DFT results

KNaZnO₂(001) surface (No. 15), film 8.9 angstroms in thickness; DFT-r2SCAN; E_surf 0.55 J/m2
RbAgC₂(110) surface (No. 123), film 18.9 angstroms in thickness; DFT-PBEsol; calculated band-gap energy 2.37 eV
LiAuS₂ (No. 12); DFT-r2SCAN; formation enthalpy -0.62 eV per atom
YRh₂PdGa₄(11-20) surface (No. 166), film 10.5 angstroms in thickness; DFT-HSE06; electron work function 4.40 eV
VNi₃ (No. 194); DFT-r2SCAN; mean density of states in a window of roughly ±0.2 eV centred on E_F 0.814 states/eV per atom
ordered TaNiGe₀.₅Si₀.₅ (No. 26), As atom occupying a Si lattice site (As_Si), on 1 of 4 sublattice sites; optPBE-vdW; mean density of states in a window of roughly ±0.4 eV centred on E_F 0.540 states/eV per atom
YPd₃Ga₄ (No. 123), Ag atom occupying a Pd lattice site (Ag_Pd) (8-fold site), with 8.33% silver; DFT-HSE06; mean density of states in a window of roughly ±0.4 eV centred on E_F 0.392 states/eV per atom
TiMnFePt (F-43m); PBEsol+DMFT; largest screened d-shell local moment in the paramagnetic phase 3.601 μB; max. instantaneous d moment 3.745 μB
Zr2Pt3S5Se5 (P3m1); r2SCAN+D3(BJ); lattice parameter a 3.668 angstrom; c-axis length 27.93 angstrom
HfRuCo₂B (No. 10), Al atom occupying a B lattice site (Al_B), on 1 of 6 sublattice sites; DFT-PBEsol; lattice parameter a 3.894 angstrom; lattice constant b 3.896 angstrom; c-axis length 4.097 angstrom; mean distance between the dopant and its 6 nearest neighbours 2.153 angstrom; volume change per atom 3.885 %
Pd₁₃Si₂ (No. 2); MACE-MPA-0 (machine-learned potential); compression modulus 151 GPa
YbRu₂Ge₂ (No. 139); DFT-HSE06; calculated band-gap energy 0.00 eV
Na2Ge2BiSbTe6 (Cm); PET-MAD-S 1.6 (machine-learned potential); formation enthalpy -0.41 eV per atom
FePt₆Cu (No. 225), neutral antisite Fe on the Cu sublattice (Fe_Cu), 32-atom host supercell; PBEsol+DMFT (remark: not the ground state); largest screened d-shell local moment in the paramagnetic phase 2.942 μB; max. instantaneous d moment 3.074 μB
Cu₂HfSSe₂ (No. 12); DFT-r2SCAN; volume 20.2 Å³ per atom
Zr₁₀In₃Bi₃ (No. 189), neutral Zr vacancy (V_Zr) (8-fold site), 32-atom host supercell; DFT-r2SCAN; mean density of states in a window of roughly ±0.4 eV centred on E_F 0.680 states/eV per atom
ScSbO₄(001) surface (No. 14), film 7.9 angstroms in thickness; DFT-HSE06; ⟨d_NN⟩ 1.949 angstrom; vertical distance between the film's topmost and bottommost nuclei 6.810 angstrom; shortest interatomic distance 1.880 angstrom
AgCuAlGaSe₄ (No. 6); DFT-HSE06; direction-averaged hole mass m_h (harmonic mean) 0.353 m0; AgCuAl₂Se₄–AgCuGa₂Se₄ mixing energy (Amm2 endmembers as reference) 0.626 meV/atom
ordered CdS₀.₅Te₀.₂₅Se₀.₂₅ (No. 82); DFT-PBEsol; longitudinal acoustic velocity (polycrystalline average) 3.727 km s⁻¹; transverse wave speed c_T in a polycrystalline solid 1.719 km s⁻¹; elastic Debye temperature θ_D 190.4 K
CaZnAs (C2/m), (010) surface, 10.5 Å film; DFT-PBEsol; E_vac − E_CBM 3.12 eV
In₇Te₁₀ (No. 155), Cu atom occupying an In lattice site (Cu_In) (site 3 of 3), on 1 of 14 sublattice sites; DD-r2SCANH; calculated max. energy gap near E_F 1.850 eV; calculated energy of the lowest unoccupied state relative to the highest occupied state 1.850 eV
YTiGe (I4/mmm), (100) surface, 4.0 Å film; HSE12; highest spin moment of any atom 1.311 μB
CuAgO₂ (No. 98); DFT-HSE06; volume 12.8 Å³ per atom [expt.: CuAgO2 (R-3m): volume = 12.39 Å³/atom (diffraction)]
MgCd2STe2 (Imm2), (010) surface, 19.9 Å film; DFT-r2SCAN; E_vac − E_CBM 3.99 eV